{"formula": "TaNbIn", "sg": "I4mm, #107", "xc": "PBEsol", "bulk modulus [GPa]": 151}
{"formula": "Rb₄HCl₃", "sg": "Cmmm, #65", "xc": "PBEsol", "bulk modulus [GPa]": 15}
{"formula": "α-cristobalite-like CO₂", "xc": "PBEsol", "bulk modulus [GPa]": 132, "lab value": "CO2 (Pa-3): bulk modulus 8 GPa (from measured speeds of sound)"}
{"formula": "LiBa₂RuO₆", "sg": "Fm-3m, #225", "xc": "MACE-MPA-0 (machine-learned potential)", "bulk modulus [GPa]": 86}